Relaxed structures from a DFT study of interstitial Ru in CdTe (F-43m)

They can include metastable forms and reference structures, such as a clean host or a free molecule. Learned potentials proposed many of the starting structures, and made any amorphous part.

A periodic cell (Cd27RuTe27, charge +1, net moment 3 μB), relaxed in HSE06:
55
Lattice="9.7754 0 -9.7754 0 9.7754 -9.7754 9.7754 9.7754 0" pbc="T T T"
Te 11.334 11.445 -17.985
Te 17.871 17.979 -17.99
Te 14.686 14.626 -17.87
Cd 13.043 16.284 -16.277
Cd 6.513 9.765 -16.234
Cd 9.78 13.043 -16.238
Te 11.406 8.159 -14.666
Te 14.672 11.27 -14.652
Te 18.056 14.673 -14.674
Te 8.148 11.393 -14.643
Te 11.451 14.625 -14.631
Te 14.688 17.861 -14.629
Ru 16.04 13.301 -13.306
Cd 6.565 6.522 -13
Cd 3.307 9.77 -13.037
Cd 9.774 9.783 -13.018
Cd 6.513 13.032 -13.028
Cd 13.038 13.003 -12.991
Cd 9.781 16.237 -13.036
Te 17.781 11.535 -11.544
Te 11.333 17.976 -11.456
Te 11.446 4.9 -11.37
Te 8.169 8.132 -11.378
Te 14.648 8.088 -11.366
Te 4.898 11.391 -11.395
Te 11.414 11.375 -11.381
Te 8.146 14.635 -11.399
Te 14.665 14.656 -11.281
Cd 19.469 9.864 -9.859
Cd 9.794 6.517 -9.751
Cd 3.138 6.655 -9.756
Cd 6.53 9.781 -9.773
Cd 13.045 9.762 -9.756
Cd 3.304 13.043 -9.766
Cd 9.774 13.022 -9.777
Cd 6.513 16.236 -9.76
Cd 6.519 3.257 -9.614
Te 11.402 14.661 -8.164
Te 8.175 4.9 -8.097
Te 4.881 8.15 -8.149
Te 11.423 8.125 -8.125
Te 8.168 11.375 -8.135
Te 14.649 11.362 -8.095
Cd 0.055 6.671 -6.662
Cd 3.144 9.775 -6.639
Cd 3.259 3.277 -6.513
Cd 6.492 6.515 -6.507
Cd 9.792 9.759 -6.503
Cd 6.567 13.013 -6.516
Te 4.883 4.876 -4.884
Te 8.175 8.09 -4.899
Te 11.445 11.366 -4.899
Cd 0.152 3.267 -3.259
Cd 3.262 6.518 -3.276
Cd 6.521 9.612 -3.247
